Q: What does r2SCAN+SOC give for Rh on the Zn site (Rh_Zn) in chalcopyrite-type ZnGeP2 (with 10% rhodium)?
A: The theoretical largest energy gap near the Fermi level is 0.595 eV and the theoretical HOMO-LUMO gap is 0.000 eV.
Experiment gives undoped ZnGeP2 (I-42d) a band gap of 2.0 eV (single crystal, absorption edge and electroreflectance).